[r²SCAN0] ordered Hg₀.₅Zn₀.₅Te (R3m, no. 160): atomic volume = 31.5 Å^3/atom
[HSE06] FrFeF₆ (R-3m, no. 166), on the lattice of FrRuF6: mean distance to the closest neighbouring atom = 1.948 Å, avg. NN distance at the Fe site (6 neighbors) = 1.744 Å
[PBEsol] ceria (cerium(IV) oxide), -4.5% biaxial strain in the (110) plane, other dimensions held: static dielectric constant κ = 22.0; vs lab value: unstrained CeO2 (Fm-3m): static permittivity 26 (bulk)
[LDA] CsMgBeBr₅ (P1, no. 1): computed Eg (direct) = 4.041 eV
[r2SCAN] MgYAlSn₂ (P3m1, no. 156), on the lattice of MgYAlGe2: mean distance to the closest neighbouring atom = 2.695 Å, avg. NN distance at the Sn site (7 neighbors) = 2.781 Å
[HSE06] LiIrO₂ (R-3m, no. 166): lowest optical-branch frequency at the BZ center (negative for an imaginary mode) = -66.93 cm^-1
[HSE06] Cd₂Si₂PAs₃ (C2, no. 5): computed bandgap = 1.73 eV
[HSE06] MgTiRhAl (F-43m): formation energy = -0.69 eV per atom
[optB86b-vdW] gahnite (zinc aluminate), -2.25% uniaxial strain along [111], other dimensions held: strain-induced change in total energy = 6.310 meV atom⁻¹, uniaxial normal stress (compression negative) = -8.954 GPa
[r2SCAN] SrAgSCl (P4/nmm, no. 129), +1.2% uniaxial strain along [001]: average Poisson strain = -0.379 %
[optB86b-vdW] RhNiAl₂ (P4/mmm, no. 123): DOS within ~0.2 eV of EF = 0.426 states/eV per atom, average electron speed at the Fermi level = 4.756 10⁵ m/s, unscreened plasma energy averaged over polarisation directions = 5.235 eV, in-plane Drude plasma frequency = 5.283 eV, intraband plasma frequency ωp (E ∥ c) = 5.137 eV, ρ × λ (directional average) = 11.39 10⁻¹⁶ Ω m²
[r2SCAN] CuGa₂PSe₂ (I-4m2, no. 119): formation energy = -0.55 eV per atom
[HSE06] Dy2Ni2Te (P-6m2): magnetization M = 2.29 μB per atom
[r²SCAN+rVV10] BaPb₃O₄ (I4mm, no. 107), +1.5% uniaxial strain along [100]: strain-induced change in total energy = 1.151 meV atom⁻¹, uniaxial normal stress (compression negative) = 1.239 GPa
[r2SCAN] CrMn₂Ru (Fm-3m, no. 225), on the lattice of CrMn2Ni (remark: doubtful: a control may not isolate what it is meant to, or may not be quite as described): mean distance to the closest neighbouring atom = 2.568 Å, avg. NN distance at the Ru site (8 neighbors) = 2.568 Å
[PET-OMat-S+D3(BJ) (machine-learned potential)] ordered As₂Se₁.₅Te₁.₅ (Cm, no. 8) (remark: without LO-TO splitting): ω_max(Γ) = 233 cm^-1
[HSE06+D3(BJ)] In₂Ga₆Se₇S (P3m1, no. 156): lowest optical-branch frequency at the BZ center (negative for an imaginary mode) = 13.95 cm^-1
[r2SCAN] Ti6Mn3Al2Tl (Cmmm), on the lattice of Ti6Mn3TlIn2: mean distance to the closest neighbouring atom = 2.662 Å, avg. NN distance at the Al site (12 neighbors) = 2.972 Å
[PBEsol] In2Al2GaP4As (Imm2): K0 = 75 GPa
[SevenNet-0 (machine-learned potential)] AlGeP (R3m, no. 160): c44 = 22.97 GPa, Poisson's ratio νH in the Hill approximation = 0.340, Vickers hardness predicted by an empirical model = 4.071 GPa, longitudinal wave velocity of the polycrystalline aggregate = 5.750 km s⁻¹, isotropic aggregate VS = 2.829 km s⁻¹, Debye temperature from elastic constants = 340.3 K
[MACE-MPA-0+D3(BJ) (machine-learned potential)] CdZn4Se4Te (Imm2), at 0.5 GPa (remark: without LO-TO splitting): ω_max(Γ) = 234 cm^-1
[r²SCAN+rVV10] GeSnC3 (R-3m): formation energy = 0.88 eV per atom
[PBEsol] BaAuSn (P6₃/mmc, no. 194), +1.5% biaxial strain in the (11-20) plane: lowest optical-branch frequency at the BZ center (negative for an imaginary mode) = 37.25 cm^-1
[HSE06] Li₃AgBr₃I (Cm, no. 8): formation energy = -1.37 eV per atom
[LDA] Cd₂OSe (P3m1, no. 156), at 1 GPa: atomic volume = 20.7 Å^3/atom
[WC] Mn₂CoAl (F-43m, no. 216), +1% uniaxial strain along [001], other dimensions held: maximum spin magnetic moment on a single atom = 3.386 μ_B
[PBEsol+D3] NaAlSe₂ (R-3m, no. 166): atomic volume = 20.4 Å^3/atom; vs lab value: NaAlSe2 (C2/c): volume 24.88 Å³/atom (diffraction)
[HSE06] Cs₃Au₂Br (Immm, no. 71): atomic volume = 51.2 Å^3/atom
[rev-vdW-DF2] ZrPdAl (P63/mmc): DOS within ~0.2 eV of EF = 0.486 states/eV per atom
[PBEsol] In₂AlGa₃As₄P₂ (Cm, no. 8): formation energy = -0.28 eV per atom
[SOGGA] Cu₅Sn (R32, no. 155), on the lattice of Cu5Ge: computed bandgap = 0.00 eV; vs lab value: unstrained Cu5Sn (phase not stated): band gap 0 eV (metallic, no gap)
[SevenNet-0 (machine-learned potential)] La₂AsSe (P4/mmm, no. 123): isotropic shear modulus μ (Hill approximation) = 24.47 GPa, modulus of elasticity (Hill average) = 65.68 GPa, c11 = 99.95 GPa, c12 = 71.89 GPa, c13 = 34.35 GPa, c33 = 143.1 GPa